Simulation summary

r2SCAN+rVV10 run on 4Hc-tantalum(IV) selenide finished: volume = 22.3 Å³/atom; vs measured: volume 21.75 Å³/atom (diffraction)